First-principles data

compound	space group	case	experiment	functional	remark	result
HgCl2	Pnma	biaxial ε∥ = +1.5%, (100) plane	unstrained HgCl2 (Pnma): band gap 4.4 eV	evGW0@r2SCAN	-	calculated direct band gap 5.874 eV
CoCu3Al2	P4mm	-	-	MACE-MPA-0 (machine-learned potential)	without LO-TO splitting	maximum zone-center phonon frequency (no LO-TO splitting) 286 cm⁻¹
LiBSe2	I-42d	-0.5% strain applied along the [001] axis	-	DFT-PBEsol	-	hole conductivity effective mass (directional harmonic mean) 0.363 m_e; median photon energy of the optical transitions 5.761 eV; strain-induced change in total energy 0.066 meV/atom; σ_uniaxial (tensile > 0) -0.152 GPa
anti-CdCl2-type Cs2O	-	(0001) biaxial strain, ε∥ = +3%, ε⊥ = 0	-	DFT (LDA)	doubtful	ε∞ (isotropic average) 4.632; mean long-wavelength refractive index 2.152
NiAs-type NbS	P63/mmc	-1.5% strain applied along the [1-100] axis	-	DFT-HSE06	-	calculated electronic band gap 0.00 eV
Ca2Ag2ZrSe4S	Cm	-	-	BLYP	-	hole conductivity effective mass (directional harmonic mean) 0.467 m_e
Ru4Ni5	I4/mmm	-	-	MS0	-	electronic density of states near the Fermi level (within about 0.2 eV) 1.385 states/eV per atom
NbGeO4	Cmmm	biaxial ε∥ = -2%, (001) plane	-	DFT-HSE06	-	electronic density of states near the Fermi level (within about 0.2 eV) 0.063 states/eV per atom
Ti2MoAl	P4/mmm	-	-	mBEEF	-	electronic density of states near the Fermi level (within about 0.2 eV) 0.633 states/eV per atom; Fermi velocity averaged over the Fermi surface 3.739 10⁵ m/s
RbBeAs	P63/mmc	-	-	DFT-r2SCAN	-	bulk modulus 41 GPa
UIrAl	P-62m	-	ordered moment 0.93 μB (for U, neutron diffraction)	DFT-PBEsol	-	electronic density of states near the Fermi level (within about 0.2 eV) 1.645 states/eV per atom; spin polarisation in the vicinity of the Fermi level 51.47 %; largest atomic spin magnetic moment 1.444 Bohr magnetons
C12H4N2Se2	P-1	-	-	HSE06+D3(BJ)	-	calculated electronic band gap 1.01 eV
SnSi2O6	C222	biaxial ε∥ = -2.4%, (001) plane	-	mBJ	-	calculated electronic band gap 5.70 eV
Co4Ni4N	I4/mmm	+1.2% strain applied along the [001] axis	-	DFT-HSE06	-	calculated electronic band gap 0.00 eV
Ag6Cu	R-3	-	-	DFT (LDA)	without LO-TO splitting	maximum zone-center phonon frequency (no LO-TO splitting) 199 cm⁻¹
AuAlSe2	I-42d	-	-	DFT (LDA)	-	lowest optical-branch frequency at the BZ center (negative for an imaginary mode) -28.66 cm⁻¹
ZrS2Br2	C2/m	-	-	PET-OMAD-S+D3(BJ) (machine-learned potential)	-	mean atomic volume 23.8 A^3/atom
C16H4F6P2S2	P-1	-	-	rVV10	doubtful: the cell isn't fully relaxed	Hill shear modulus 7.85 GPa; E_VRH 20.41 GPa; Poisson's ratio (Hill) 0.299
BeHg3Te3S	R3m	-	-	DFT-HSE06	-	calculated electronic band gap 0.97 eV
Ga4AlP2As3	Imm2	biaxial ε∥ = -2.4%, (010) plane	-	PET-MAD-S 1.6 (machine-learned potential)	-	mean atomic volume 21.0 A^3/atom
VAu2	Cmcm	+2.4% biaxial strain in the (010) plane	-	DFT-r2SCAN	-	electronic density of states near the Fermi level (within about 0.4 eV) 0.538 states/eV per atom
Pt3Pd4	R3	-	-	DFT-PBEsol	without LO-TO splitting	maximum zone-center phonon frequency (no LO-TO splitting) 211 cm⁻¹
Zn3CuO4	P-43m	-	-	PBEsol+SOC	-	calculated electronic band gap 0.00 eV
Mo2SSe3	P3m1	-	-	rev-vdW-DF2	without LO-TO splitting	maximum zone-center phonon frequency (no LO-TO splitting) 424 cm⁻¹